[PBEsol] Al2SbBi (space group Pm): atomic volume = 30.6 Å³ per atom
[LDA] niobium(IV) oxide (space group I41/amd): atomic volume = 11.4 Å³ per atom; vs experiment: NbO2 (I41/a): volume 11.59 Å³/atom (diffraction)
[PET-OMat-S (machine-learned potential)] Hf3Zr3Al6C10 (space group P3m1), at 10 GPa: atomic volume = 11.6 Å³ per atom
[PBE] ordered Cd0.5Zn0.5O (space group P3m1): atomic volume = 14.5 Å³ per atom
[MACE-MPA-0 (machine-learned potential)] zinc metasilicate (space group C2/m): atomic volume = 9.9 Å³ per atom; vs experiment: ZnSiO3 (C2/c): volume 11.05 Å³/atom (diffraction)
[PBE+D4] ordered In0.25Ga0.75N (space group P3m1), -2% uniaxial strain along [0001]: atomic volume = 12.3 Å³ per atom
[PET-MAD-S 1.6 (machine-learned potential)] AlGa2N2P (space group P3m1), +1.5% biaxial strain in the (0001) plane: atomic volume = 13.9 Å³ per atom
[PET-OMat-S (machine-learned potential)] titanium(IV) oxide(B), -1% uniaxial strain along [010]: atomic volume = 12.2 Å³ per atom; vs experiment: unstrained TiO2 (P42/mnm): volume 10.40 Å³/atom (diffraction)
[PBEsol] In4PN3 (space group P-43m): atomic volume = 17.6 Å³ per atom
[PBE] tantalum indium sulfide (TaInS2) (space group P63/mmc): atomic volume = 21.6 Å³ per atom
[PW91] AlBAs2 (space group R3m), +3% uniaxial strain along [0001]: atomic volume = 19.0 Å³ per atom
[PBE+U] calcium scandium nickel oxide (Ca3ScNiO6) (space group R-3c): atomic volume = 12.1 Å³ per atom
[PBE] cobalt nickel silicide (Co3Ni2Si10) (space group C2/m), -3% uniaxial strain along [010]: atomic volume = 12.8 Å³ per atom
[LDA] In6GaAs7 (space group R3m): atomic volume = 26.9 Å³ per atom
[LDA] magnesium cadmium zinc sulfide (Mg2CdZnS4) (space group Cm): atomic volume = 21.9 Å³ per atom
[PBE+D3] Ga4PBi2Sb (space group I-42m): atomic volume = 28.3 Å³ per atom
[LDA] ordered HgSe0.5Te0.5 (space group P3m1) (remark: doubtful): atomic volume = 30.6 Å³ per atom
[PBE] tantalum vanadium oxide (TaVO5) (space group Pm): atomic volume = 12.9 Å³ per atom; vs experiment: TaVO5 (Pnma): volume 16.19 Å³/atom (diffraction)
[r2SCAN] 2H-aluminium nitride, +3% uniaxial strain along [11-20]: atomic volume = 10.5 Å³ per atom; vs experiment: unstrained AlN (P63mc): volume 10.43 Å³/atom (diffraction)
[r2SCAN] zirconium tin titanium oxide (Zr2SnTiO8) (space group I-42m): atomic volume = 11.0 Å³ per atom
[PET-MAD-S 1.6 (machine-learned potential)] LuYOsZn (space group F-43m): atomic volume = 19.9 Å³ per atom
[PET-OMat-S (machine-learned potential)] iron platinum arsenide (FePtAs) (space group P-62m), -2.4% biaxial strain in the (0001) plane: atomic volume = 14.6 Å³ per atom
[r2SCAN] MgAgAs-type SnAuLu, at 1 GPa: atomic volume = 23.8 Å³ per atom; vs experiment: SnAuLu (F-43m) at ambient pressure: volume 23.58 Å³/atom (diffraction)
[SevenNet-0 (machine-learned potential)] lead hafnium oxide (space group P4mm): atomic volume = 14.6 Å³ per atom; vs experiment: PbHfO3 (Pbam): volume 14.12 Å³/atom (diffraction)